DFT results

We ran r2SCAN meta-GGA on Ti2CoIr (P4/mmm) and found that its volume per atom is 14.3 Å³/atom.
When C16H15F6N2P (P-1) is calculated with r2SCAN+rVV10, the volume per atom is 9.6 Å³/atom.
When As2TeSe2 (C2/m) is calculated with r2SCAN+rVV10, the volume per atom is 26.1 Å³/atom.
We ran r2SCAN meta-GGA on Hf6NiRh5 (Immm) and found that its volume per atom is 17.0 Å³/atom.
We ran r2SCAN meta-GGA on o-Mo9Se11 and found that its volume per atom is 22.3 Å³/atom. In the lab, Mo9Se11 (P63/m) shows a volume of 23.29 Å³/atom (293 K, diffraction).
When Eu3AsBr3 (Pm-3m) is calculated with r2SCAN+rVV10, the volume per atom is 32.1 Å³/atom.
When Ca3GdSb3 (Cc) is calculated with r2SCAN+rVV10, the volume per atom is 29.6 Å³/atom.
When Na4V2O7 (C2/m) is calculated with r2SCAN meta-GGA, the volume per atom is 14.0 Å³/atom.
When Sc2HfVO6 (R3) is calculated with r2SCAN+U, the volume per atom is 11.8 Å³/atom.
When Tm6Ni2Sn (Immm) is calculated with r2SCAN meta-GGA, the volume per atom is 24.0 Å³/atom.
When Au5Sb3 (P4/mmm) is calculated with r2SCAN meta-GGA, the volume per atom is 22.1 Å³/atom.
When Ta11Nb (Cmmm) is calculated with r2SCAN meta-GGA, the volume per atom is 18.1 Å³/atom.